First-principles data

Compound & Symmetry & Case & Theory & Remark & Result & expt. \\
\hline
CdCl2-type cobalt chloride & - & +1.6% uniaxial deformation along [11-20] & vdW-DF-C09 & - & lowest optical phonon at the zone centre (negative if imaginary) 164.4 cm⁻¹ & - \\
CsCl-type ruthenium monosilicide & - & -3% uniaxial deformation along [001] & RPBE & without LO-TO splitting & highest zone-center phonon frequency 234 cm-1 & - \\
NaAgNb2O6 & R3, No. 146 & - & DFT (PBEsol) & doubtful & mean electron effective mass 0.91 m_e & - \\
KLaTe2 & R-3m & - & DFT (PBEsol) & - & lattice constant a 4.639 Å; lattice constant c 24.17 Å; density 4.791 g/cm³; mean distance to the nearest neighbour 3.281 Å; shortest distance from K to its first shell of neighbours 3.509 Å; longest distance from K to its first shell of neighbours 3.509 Å & a = 4.666 Å (single crystal, single-crystal X-ray diffraction) \\
CdHg4S5 & Imm2, No. 44 & - & r2SCAN meta-GGA & doubtful: the gap is so narrow that the bands may be crossed or inverted & theoretical smallest direct gap 0.083 eV & - \\
LiAgN2O4 & Cm, No. 8 & - & DFT (PBE) & - & volume 13.0 Å³/atom & - \\
Tl3NbSe4 & I-43m, No. 217 & - & HSE06@PBE & - & theoretical smallest direct gap 2.949 eV & - \\
Ta3Ni20B6 & Fm-3m, No. 225 & - & DFT (PBE) & - & lattice constant a 10.57 Å & - \\
Ge3Si3N8 & Imm2, No. 44 & - & r2SCAN meta-GGA & - & mean electron effective mass 0.36 m_e & - \\
Fe2CuNi5 & Pmmm, No. 47 & -0.5% (001) biaxial strain & r2SCAN meta-GGA & - & net magnetic moment 1.22 μB/atom & - \\
ilmenite cadmium metastannate & - & - & DFT-LDA & doubtful: it includes the strain energy of another functional's geometry & energy relative to the R3m structure -222.1 meV/atom & - \\
rock-salt indium monotelluride & - & - & r2SCAN+D3(BJ) & doubtful & energy relative to the P63/mmc structure 49.47 meV/atom & - \\
α-tin & - & -1.6% uniaxial deformation along [001] & DFT (PBE) & - & lowest optical phonon at the zone centre (negative if imaginary) 173.6 cm⁻¹ & - \\
CdZnO2 & P3m1 & -1.5% biaxial strain in the (0001) plane & revPBE & - & volume 14.8 Å³/atom & - \\
Y2FeAlO6 & P4/mmm, No. 123 & external pressure of 12 GPa & DFT (PBE) & - & net magnetic moment 0.15 μB/atom & - \\
InGa3O6 & R3 & -1.2% biaxial strain in the (0001) plane & DFT (PBEsol) & - & strain normal to the (0001) plane 1.012 % & - \\
HfWO5 & C2/m & Cm order with 86% unlike pairs & DFT (PBE) & doubtful & mean electron effective mass 0.51 m_e & - \\
MoVC2 & Pmma, No. 51 & +1.5% (010) biaxial strain & vdW-DF-cx & - & density of states within about 0.2 eV of the Fermi level 0.615 states/eV per atom & - \\
MnFePtPd5 & Pmmm, No. 47 & - & DFT (PBE) & - & density 11.69 g/cm³; mean distance to the nearest neighbour 2.744 Å; lattice constant a 3.916 Å; lattice constant b 5.513 Å; lattice constant c 5.515 Å; mean distance from the Pd site to its 12 nearest neighbours 2.761 Å & - \\
InAlSb2 & P-4m2, No. 115 & -0.75% (001) biaxial strain & DFT (PBE) & - & volume 32.8 Å³/atom & - \\
K3AgO2 & Pn-3m & at 4 GPa & r2SCAN meta-GGA & - & volume 18.2 Å³/atom & K3AgO2 (P212121) at ambient pressure: volume 21.24 Å³/atom (diffraction) \\
Re3S4Cl & P-1, No. 2 & - & DFT-LDA & - & hole mass (harmonic mean over directions) 0.752 m_e & - \\
MnBr2 (manganese(II) bromide) & C2/m, No. 12 & -0.8% (001) biaxial strain & HSEsol & - & net magnetic moment 0.00 μB/atom & - \\
In4AlP2As3 & R3m, No. 160 & - & r2SCAN+D3(BJ) & - & volume 25.8 Å³/atom & - \\